First-principles data

compound; space group; system; method; result; experimental value
Ba2SrNa; F-43m, #216; -; rev-vdW-DF2; DOS near EF (about ±0.2 eV) 1.494 states/eV per atom; -
Ti2CAs; R3m, #160; -; HSE03; "DOS near EF (about ±0.2 eV) 0.547 states/eV per atom; mean carrier speed at the Fermi energy 4.314 10⁵ m/s"; -
ZrSi2; P6422, #181; on the lattice of TaSi2; rSCAN; DOS near EF (about ±0.2 eV) 0.398 states/eV per atom; -
Al8Ge; I4/mmm, #139; -; DFT (PBEsol); DOS near EF (about ±0.2 eV) 0.401 states/eV per atom; -
Sc3ZnO; Pm-3m, #221; -; vdW-DF-C09; DOS near EF (about ±0.2 eV) 0.407 states/eV per atom; -
Hf2CrMn3; R-3m, #166; -; TASK; "DOS near EF (about ±0.2 eV) 0.872 states/eV per atom; spin polarization near the Fermi level -8.98 %; maximum local spin moment 3.381 Bohr magnetons"; -
face-centered cubic Al; -; -3.6% uniaxial strain along [111], other dimensions held; PBEsol+D3; "DOS near EF (about ±0.2 eV) 0.367 states/eV per atom; mean carrier speed at the Fermi energy 14.80 10⁵ m/s; direction-averaged Drude plasma frequency 12.39 eV; unscreened plasma energy in the basal plane 12.57 eV; c-axis unscreened plasma energy 12.02 eV; bulk resistivity × MFP, directional mean 5.085 10⁻¹⁶ Ω m²"; unstrained Al (Fm-3m): plasma energy = 14.76 eV (Drude fit to measurements, epsilon infinity taken as 1), plasma energy = 14.9 eV, plasma energy = 14.76 eV (Drude parameter), product of resistivity and mean free path = 7.6 10⁻¹⁶ Ω m² (single crystal, by Fuchs' model, residual resistivity against thickness)
La3BiAs2; Immm; -; vdW-DF-cx; DOS near EF (about ±0.2 eV) 0.137 states/eV per atom; -
PtSi; Pm-3m; -; DFT (PBEsol); "DOS near EF (about ±0.2 eV) 0.323 states/eV per atom; mean carrier speed at the Fermi energy 10.31 10⁵ m/s"; -
Pt2Au; I4/mmm, #139; on the lattice of Pt2Pd; hybrid DFT (HSE06); "DOS near EF (about ±0.2 eV) 0.829 states/eV per atom; mean carrier speed at the Fermi energy 5.262 10⁵ m/s"; -
CaMgSi2Al; I-4m2; -; MS1; DOS near EF (about ±0.2 eV) 0.363 states/eV per atom; -
HfWS2Te2; P3m1, #156; -; r²SCAN+rVV10; DOS near EF (about ±0.2 eV) 0.244 states/eV per atom; -